In2GaAlS5O (space group Cm), -2.4% uniaxial strain along [010] / optB88-vdW / computed band-gap energy: 0.47 eV
In₂O₃ (space group P3̄m1) / DFT-HSE06 / computed band-gap energy: 2.19 eV; vs observed: In2O3 (cubic bixbyite, Ia-3): band gap = 2.9 eV
ordered In₀.₇₅Al₀.₂₅P₀.₅As₀.₅ (space group Cm), (100) in-plane biaxial strain of +4.5% / DFT-PBEsol / computed band-gap energy: 0.19 eV
KAgO (space group I4/mmm) / HSE06@PBE / computed band-gap energy: 2.97 eV
Rb₂SnClI₅ (space group I4mm), 2 GPa / PW91 / computed band-gap energy: 0.00 eV
HfNiSi₂ (space group Pmm2) / AM05 / computed band-gap energy: 0.00 eV
GeTeO₄ (space group Cmmm), 10 GPa / DFT-PBE / computed band-gap energy: 0.55 eV
AgCuS (space group Cmcm), 20 GPa / r²SCANh (remark: doubtful: the step to a band edge, which was taken from another method's bands, may not hold here) / computed band-gap energy: 0.00 eV; vs observed: AgCuS (room-temperature orthorhombic (beta), Cmc21) at ambient pressure: band gap = 0.9 eV (optical diffuse reflectance)
SrTiO₃ (space group Amm2), uniaxial strain ε = -3% along [001] / DFT-r2SCAN / computed band-gap energy: 2.13 eV; vs observed: unstrained SrTiO3 (Pm-3m): band gap = 3.2 eV (bulk)
PtNiSn₂ (space group P3̄m1) / optB86b-vdW / computed band-gap energy: 0.00 eV
Ge₂SnN₄ (space group R3m) / DFT-PBEsol / computed band-gap energy: 1.00 eV
SnZrO₃ (space group Pm3̄m) / HSE06@PBE / computed band-gap energy: 2.74 eV
ordered Hf₀.₅Zr₀.₅Si₀.₇₅Ge₀.₂₅ (space group Pm) / DFT-PBEsol / computed band-gap energy: 0.00 eV
RuCo4Ni2 (space group Cm), +1.6% biaxial strain in the (010) plane / DFT (LDA) / computed band-gap energy: 0.00 eV
SnHfO₄ (space group Cmmm) / GW (G0W0 from PBE) / computed band-gap energy: 3.98 eV
Mg₃S₂Se (space group P3m1), 3 GPa / revTPSS / computed band-gap energy: 3.17 eV
LaPdSn (space group F-43m) / DFT-r2SCAN / computed band-gap energy: 0.00 eV
HfTiSi2O8 (space group I-4m2) / DFT-PBE / computed band-gap energy: 2.51 eV
wurtzite GaN (space group P6₃mc), at the lattice parameters of AlN / DFT-HSE06 / computed band-gap energy: 3.88 eV; vs observed: unstrained GaN (P63mc): band gap = 3.39 eV (bulk)
Co₂Pd₃Ni₃Ge₈ (space group Pm), (100) in-plane biaxial strain of +1.6% / DFT-PBE / computed band-gap energy: 0.00 eV
MgZn₂O₃ (space group R3), (0001) in-plane biaxial strain of +1.6% / DFT-PBEsol / computed band-gap energy: 1.43 eV; vs observed: MgZn2O3 (alloy, P63mc): band gap = 3.99 eV (film, optical transmission)
ordered LiTa₀.₅Nb₀.₅S₃ (space group R3) / HSE06@PBE / computed band-gap energy: 2.10 eV
LiI (space group Fm-3m), -3% biaxial strain in the (001) plane, other dimensions held / GW (G0W0 from PBE) / computed band-gap energy: 5.84 eV; vs observed: unstrained LiI (NaCl structure, Fm-3m): band gap = 6.1 eV
HfTi2VO8 (space group Pm) / DFT-HSE06 / computed band-gap energy: 2.87 eV